Calculated properties

[HSE06] TaPt3 in Pm-3m, No. 221: volume = 15.5 Å³/atom [experimental value: TaPt3 (Pmmn): volume = 15.39 Å³/atom (diffraction)]
[PBEsol] BaYZnAg3 in Cc, No. 9: volume = 24.0 Å³/atom
[rev-vdW-DF2] La2Lu2S4TeSe in C2, No. 5: volume = 30.4 Å³/atom
[r2SCAN] VRu2 in Immm, No. 71, +0.8% biaxial strain in the (100) plane: volume = 13.6 Å³/atom